First-principles data

Q: What does r²SCAN+D3(BJ) give for an atomically thin sheet of Zr3TaSe8 (space group C2/m, monoclinic) (2 layers)?
A: The E_vac − EF is 5.14 eV.

Q: What does PBEsol give for a silver-for-calcium substitution in RbCaH3 (space group Pm-3m, cubic) (1 in 8) (remark: doubtful)?
A: The computed largest energy gap near the Fermi level is 1.280 eV.

Q: What does r²SCAN give for a lead-for-silicon substitution in Y2Pt4Ga3Si (space group P-4m2, tetragonal) (1 in 4)?
A: The energy of substitution is 1.77 eV.

Task: estimate the PBEsol result for neutral antisite antimony on the nickel sublattice in C1b NiMnSb (24-atom cell, from the pure elements).
Answer: formation enthalpy 4.21 eV

Q: What does PET-MAD-S 1.6 (machine-learned potential) give for the (11-20) surface of PdAg (space group P-6m2, hexagonal) (5.6 Å film)?
A: The surface energy γ is 1.45 J/m^2.

Q: What does r²SCAN give for a neutral hydrogen vacancy defect (site 2 of 2) in Cs2PtH4 (space group P42/mnm, tetragonal) (28-atom cell, from the pure elements)?
A: The formation enthalpy is 1.46 eV.

Q: What does LDA give for Sr3Pt (space group P6322) (remark: doubtful: it includes the strain energy of another functional's geometry)?
A: The formation energy is -0.49 eV atom⁻¹.

Task: estimate the LDA result for the (101) surface of Ti4CuBi2 (space group I4/mcm, tetragonal) (10.9 Å film).
Answer: E_vac − EF 4.02 eV

Q: What does HSE06 give for a neutral nitrogen vacancy defect (site 3 of 8) in Ta2W5MoN8 (space group P1, triclinic) (32-atom cell)?
A: The DOS within ~0.4 eV of EF is 0.316 states/eV per atom.

Task: estimate the PBEsol result for the (010) surface of Mg2ZnTe3 (space group Cc, monoclinic) (20.1 Å film).
Answer: computed band-gap energy 2.07 eV

Task: estimate the LDA result for Ge substituting for As in BaTiAs2O8 (space group C2/m) (1 in 8) (remark: doubtful: it includes the strain energy of another functional's geometry).
Answer: energy of substitution 1.21 eV

Q: What does HSE06 give for a thin film exposing the (001) face of Fe3Co4 (about 10 Å thick ({100} on the underlying cubic axes), with Ni for the outermost Co)?
A: The computed band-gap energy is 0.00 eV.

Q: What does vdW-DF-cx give for a copper-for-gold substitution (5-fold site) in YAu2Al4Si (space group P4/nmm, tetragonal) (1 in 8) (remark: doubtful: it includes the strain energy of another functional's geometry)?
A: The energy of substitution is 0.72 eV.

Q: What does LDA give for a neutral sulfur vacancy defect (site 1 of 4) in CdZn3S4 (space group Cm, monoclinic) (32-atom cell, from the pure elements)?
A: The formation enthalpy is 3.57 eV.

Task: estimate the HSE06 result for Sc2RhPd (space group P4/mmm, tetragonal).
Answer: DOS within ~0.4 eV of EF 0.420 states/eV per atom

Q: What does HSE06 give for GaBP2 (space group P3m1)?
A: The computed minimum direct band gap is 1.285 eV.

Q: What does r²SCAN give for an indium-for-palladium substitution (site 2 of 2) in D022 VPd3 (1 in 24)?
A: The DOS within ~0.4 eV of EF is 0.809 states/eV per atom, the spin polarisation near the Fermi level is 43.60 % and the maximum local spin moment is 1.634 μ_B.

Task: estimate the r²SCAN+SOC result for La2Zn5Al3 (space group P-4m2, tetragonal).
Answer: DOS within ~0.4 eV of EF 0.403 states/eV per atom

Task: estimate the PBEsol result for MnIr3 (space group P63/mmc, hexagonal) (remark: not the ground state).
Answer: volume 13.3 Å³/atom

Q: What does HSE06 give for the (100) surface of Ti8ZnSb2 (space group C2/m, monoclinic) (13.5 Å film)?
A: The computed band-gap energy is 0.00 eV.

Task: estimate the HSE06 result for a cerium-for-vanadium substitution in t-LaVO4 (1 in 6).
Answer: computed largest energy gap near the Fermi level 2.987 eV and computed energy gap between occupied and unoccupied states 0.000 eV
Experimentally, undoped LaVO4 (monoclinic monazite, P21/c) has a band gap of 3.5 eV (powder).

Q: What does r²SCAN+SOC give for TaSi2C3 (space group Cmc21)?
A: The DOS within ~0.4 eV of EF is 0.235 states/eV per atom.

Q: What does PBEsol give for a neutral gallium vacancy defect in Hf5Ga2C3 (space group C2/m, monoclinic) (30-atom cell)?
A: The DOS within ~0.4 eV of EF is 0.349 states/eV per atom.

Task: estimate the HSE06 result for a platinum-for-gallium substitution in wolframite-type GaTaO4 (space group P2/c, monoclinic) (1 in 4).
Answer: computed largest energy gap near the Fermi level 1.374 eV, computed energy gap between occupied and unoccupied states 1.323 eV, net magnetic moment of the simulation cell (spin only) 1 μ_B and maximum local spin moment 0.579 μ_B
In the lab, undoped GaTaO4 (P2/c) shows a band gap of 4.61 eV (powder, diffuse reflectance).

Q: What does PET-OMat-S (machine-learned potential) give for Pb2SSe (space group I41/amd, tetragonal)?
A: The formation energy is -0.55 eV atom⁻¹.

Task: estimate the r²SCAN+D3(BJ) result for Ag3ICl2Br6 (space group C2/m, monoclinic) (remark: doubtful: it includes the strain energy of another functional's geometry).
Answer: formation energy -0.39 eV atom⁻¹

Q: What does r²SCAN give for CsKGeF6 (space group C2, monoclinic)?
A: The volume is 20.9 Å³/atom.

Q: What does PBEsol give for a magnesium-for-indium substitution in alpha′-Ag3In (1 in 8)?
A: The DOS within ~0.4 eV of EF is 0.295 states/eV per atom.

Task: estimate the r²SCAN+SOC result for a silver-for-palladium substitution in V2CoPd (space group P4/mmm, tetragonal) (1 in 8).
Answer: DOS within ~0.4 eV of EF 0.986 states/eV per atom

Task: estimate the HSE06 result for a bromine-for-tellurium substitution in Pt3Bi4Te2 (space group P31m, trigonal) (1 in 6).
Answer: DOS within ~0.4 eV of EF 0.357 states/eV per atom

Task: estimate the r²SCAN result for Fe2Pd2NiPt5 (space group P1, triclinic).
Answer: formation energy -0.21 eV atom⁻¹

Q: What does r²SCAN give for a gold-for-niobium substitution in 1T-NbS2 (1 in 9)?
A: The DOS within ~0.4 eV of EF is 0.473 states/eV per atom.